When pyrite-type NiSe2 is calculated with AM05, the net magnetization is 0.00 Bohr magnetons per atom.

We ran r2SCAN+D4 on wolframite-type FeWO4 (remark: in its own antiferromagnetic order) and found that its net magnetization is 0.00 Bohr magnetons per atom.

We ran HSEsol on Pd2HfGa in #225 and found that its net magnetization is 0.00 Bohr magnetons per atom.

We ran AM05 on cubic perovskite TlMnCl3 in #221 (remark: in its own antiferromagnetic order) and found that its net magnetization is 0.00 Bohr magnetons per atom.

When Gd(NO3)(OH)2 in #4 is calculated with r2SCAN+D4 (remark: in its own antiferromagnetic order), the net magnetization is 0.00 Bohr magnetons per atom.

We ran RPBE on CsMnBr3 in P63/mmc (remark: in its own antiferromagnetic order) and found that its net magnetization is 0.00 Bohr magnetons per atom.

When Ba2CuTeO6 in C2/m is calculated with MS2 (remark: in its own antiferromagnetic order), the net magnetization is 0.00 Bohr magnetons per atom.

When spinel ZnCr2Se4 is calculated with vdW-DF3-opt2, the net magnetization is 0.86 Bohr magnetons per atom. Experimentally, it has a saturation moment per atom of 0.8571 μB (spinel, 2 K, magnetisation).

We ran PBE+D3 on C15 HfZn2 in #227 and found that its net magnetization is 0.25 Bohr magnetons per atom.

We ran HSEsol on Ce15B8N25 in #167 and found that its net magnetization is 0.19 Bohr magnetons per atom.

When Ti2AlC MAX phase in #194 is calculated with r2SCAN+D4, the net magnetization is 0.00 Bohr magnetons per atom.

When HfRh in #221 is calculated with vdW-DF-cx, the net magnetization is 0.00 Bohr magnetons per atom.

We ran HSE06 hybrid DFT on RuO2 in Pa-3 (remark: in its own antiferromagnetic order) and found that its net magnetization is 0.00 Bohr magnetons per atom.

When CoSb2O6 in #136 is calculated with PBE+D3 (remark: D3 may have made this false; in its own antiferromagnetic order), the net magnetization is 0.00 Bohr magnetons per atom.

We ran PBE+D3 on Cu2NiSn in Fm-3m and found that its net magnetization is 0.00 Bohr magnetons per atom.

When Zr3Al in #221 is calculated with HSE06 hybrid DFT, the net magnetization is 0.00 Bohr magnetons per atom.

When Heusler Rh2MnGe in Fm-3m is calculated with PBE+D3 (remark: in its own antiferromagnetic order), the net magnetization is 0.00 Bohr magnetons per atom. As measured, it has a saturation moment per atom of 1.155 μB (saturation magnetisation).

We ran optB88-vdW on L21 Rh2MnSn (remark: in its own antiferromagnetic order) and found that its net magnetization is 0.00 Bohr magnetons per atom. Experiment gives it a saturation moment per atom of 0.775 μB (L2_1).

We ran BLYP on HoIr in #221 (remark: 4f moments left out) and found that its net magnetization is 0.00 Bohr magnetons per atom.

We ran r2SCAN+rVV10 on monoclinic MoO2 in #14 and found that its net magnetization is 0.00 Bohr magnetons per atom.

We ran vdW-DF3-opt2 on C16 Zr2Ni and found that its net magnetization is 0.00 Bohr magnetons per atom.

When spinel CuRh2S4 in Fd-3m is calculated with vdW-DF-cx, the net magnetization is 0.00 Bohr magnetons per atom.

When L12 CrPt3 is calculated with MS2, the net magnetization is 0.69 Bohr magnetons per atom. Experiment gives it a net moment of 0.63 μB/atom (from the magnetisation, on an annealed alloy).

When CrP4 in #15 is calculated with DFT (PBEsol), the net magnetization is 0.00 Bohr magnetons per atom.

When Mo3Sb7 in #229 is calculated with PBE+D3, the net magnetization is 0.00 Bohr magnetons per atom.

When V6O13 in #12 is calculated with PBE0, the net magnetization is 0.21 Bohr magnetons per atom.

We ran B3LYP on hexagonal MnPtGa in P63/mmc and found that its net magnetization is 1.42 Bohr magnetons per atom. Measurements on MnPtGa (P63/mmc) find a net moment of 1.1 μB/atom (saturated by a field of about 0.5 T along c, from 2 to 50 K, by magnetometry, on a single crystal).

We ran r2SCANh on CuAl2O4 in Fd-3m (remark: in its own antiferromagnetic order) and found that its net magnetization is 0.00 Bohr magnetons per atom.

We ran B3LYP on CeRh3 in #221 and found that its net magnetization is 0.04 Bohr magnetons per atom.

We ran HSE06+D3 on pyrite-type MnS2 (remark: D3 may have made this false; in its own antiferromagnetic order) and found that its net magnetization is 0.00 Bohr magnetons per atom.

When B2 TiCo in #221 is calculated with LAK, the net magnetization is 0.46 Bohr magnetons per atom.

When hexagonal Sc3In in P63/mmc is calculated with r2SCAN+D4, the net magnetization is 0.47 Bohr magnetons per atom. Measurements on Sc3In (P63/mmc) find a saturation moment per atom of 0.05 μB.